Computed values

r2SCAN gives the orthorhombic ordered Sc₀.₆Al₀.₄N (010) surface (Immm, orthorhombic) (8.9 Å film) a calculated lowest direct bandgap of 1.252 eV. HSE06@PBE predicts that monoclinic Ge1 N4 Si2 (P2₁/m, monoclinic) has a calculated lowest direct bandgap of 5.384 eV. PBE gives sphalerite-type cadmium telluride a calculated lowest direct bandgap of 0.585 eV. Experimentally, CdTe (F-43m) has a band gap of 1.47 eV (direct). LDA predicts that the trigonal Cd1 Pb2 S2 Se1 (10-10) surface (P-3m1, trigonal) (7.1 Å film) has a calculated lowest direct bandgap of 1.109 eV. PBE0@PBE gives a two-dimensional crystal of beta-gallium(II) sulfide (P6₃/mmc, hexagonal) (1 layer) a calculated lowest direct bandgap of 4.423 eV. In the lab, bulk GaS (P63/mmc) shows a smallest direct gap of 2.83 eV (single crystal, 298 K, E0 reflection peak at zone centre, possibly excitonic, same for both polarizations). HSE06 predicts that the (001) surface of Si (C2/m) (11.1 Å film, hydrogen-capped) has a calculated lowest direct bandgap of 2.074 eV. In experiments on bulk Si (Fd-3m), the smallest direct gap is 3.4 eV (300 K). PBEsol predicts that the cubic indium bismuthide (110) surface (F-43m, cubic) (9.5 Å film) has a calculated lowest direct bandgap of 0.234 eV. PBEsol predicts that the trigonal ordered CuGa₀.₅Al₀.₅O₂ (11-20) surface (P-3m1, trigonal) (4.4 Å film) has a calculated lowest direct bandgap of 0.907 eV. r2SCAN+rVV10 predicts that the tetragonal zirconia (100) surface (P4₂/nmc, tetragonal) (7.2 Å film) (remark: doubtful: the cells may differ in a second way, such as a distortion that only some of them made, so their differences needn't come from the stated change) has a calculated lowest direct bandgap of 4.088 eV. When ZrO2 (tetragonal, P42/nmc) is measured, the smallest direct gap is 5.87 eV (film, nanostructure, 5 nm layers in Al2O3 nanolaminate, Al2O3 absorption subtracted, optical transmission and reflection). PBEsol gives α-CsCl (Pm-3m) a calculated lowest direct bandgap of 5.229 eV. Experiment gives CsCl (Pm-3m) a band gap of 8.3 eV (CsCl type, mostly low-temperature values). LDA predicts that ScAlN2 (P4/mmm) has a calculated lowest direct bandgap of 0.514 eV. PBE predicts that rock-salt thallium iodide has a calculated lowest direct bandgap of 2.218 eV. In the lab, TlI (Cmcm) shows a band gap of 2.79 eV. HSE06@PBE gives the rhombohedral B1 Ga1 N2 (11-20) surface (R3m, rhombohedral) (7.2 Å film) a calculated lowest direct bandgap of 3.126 eV. r2SCAN0+D4 predicts that trigonal Cl1 F1 Li2 (P3m1, trigonal) has a calculated lowest direct bandgap of 7.677 eV. PBEsol predicts that the orthorhombic ordered Ge₀.₅Si₀.₅O₂ (010) surface (Cmmm, orthorhombic) (15.3 Å film) has a calculated lowest direct bandgap of 2.351 eV. LAK gives the anatase-type tin dioxide (001) surface (I4₁/amd, tetragonal) (10.4 Å film) a calculated lowest direct bandgap of 0.377 eV. As measured, bulk SnO2 (P42/mnm) has a band gap of 3.6 eV (300 K, optical). HSE06@PBE gives a two-dimensional crystal of orthorhombic antimony selenide (Pnma, orthorhombic) (3 layers) a calculated lowest direct bandgap of 1.337 eV. As measured, bulk Sb2Se3 (orthorhombic, Pnma) has a smallest direct gap of 1.17 eV (298 K). HSE06@PBE gives the (0001) surface of alpha-quartz GeO2 (P3121) (5.7 Å film) a calculated lowest direct bandgap of 3.896 eV. Experimentally, bulk GeO2 (hexagonal, quartz type, P3121) has a band gap of 6.6 eV. HSE06@PBE gives the scheelite hafnium germanate (001) surface (10.6 Å film) a calculated lowest direct bandgap of 5.456 eV. PBEsol+D3(BJ) gives the monoclinic Mg2 O3 Zn1 (100) surface (P2₁/m, monoclinic) (5.1 Å film) a calculated lowest direct bandgap of 0.982 eV. PBE predicts that the trigonal Al1 As1 In2 Sb2 (11-20) surface (P3m1, trigonal) (9.0 Å film) has a calculated lowest direct bandgap of 0.841 eV. PBE gives the matlockite-type BaFCl (100) surface (P4/nmm, tetragonal) (8.7 Å film) a calculated lowest direct bandgap of 5.131 eV. HSE06 gives the tetragonal ordered Ga₀.₈Al₀.₂P₀.₂As₀.₈ (100) surface (I-4m2, tetragonal) (8.0 Å film) a calculated lowest direct bandgap of 2.122 eV. PBE0@PBE gives berndtite (tin disulfide) (P-3m1, trigonal) a calculated lowest direct bandgap of 2.826 eV. In the lab, it shows a smallest direct gap of 2.88 eV (optical measurement). HSE06@PBE gives a film, in (110) orientation, of cadmium oxide (about 9 Å thick, with Mg for the outermost Cd) a calculated lowest direct bandgap of 2.137 eV. PBE predicts that a two-dimensional crystal of trigonal S1 Te1 W1 (P-3m1, trigonal) (1 layer) has a calculated lowest direct bandgap of 1.680 eV. PBE predicts that the tetragonal B1 Ge1 Li1 O4 (100) surface (I-4, tetragonal) (11.4 Å film) has a calculated lowest direct bandgap of 3.483 eV. PBE0@PBE gives a sheet of Sn2SSe3 (P21/m) (2 layers) a calculated lowest direct bandgap of 2.245 eV. PBE0@PBE predicts that the monoclinic Hf1 N1 Nb1 O3 (100) surface (P2₁, monoclinic) (5.0 Å film) has a calculated lowest direct bandgap of 4.716 eV. PBE+D3(BJ) predicts that a two-dimensional crystal of hexagonal Mo1 S1 Se1 (P6₃mc, hexagonal) (2 layers) has a calculated lowest direct bandgap of 1.042 eV. HSE06 predicts that the antifluorite lithium selenide (111) surface (13.7 Å film) has a calculated lowest direct bandgap of 4.024 eV. LDA gives monoclinic Bi1 Sb1 Te3 (P2₁/m, monoclinic) (remark: doubtful: the gap is so narrow that the bands may be crossed or inverted) a calculated lowest direct bandgap of 0.022 eV.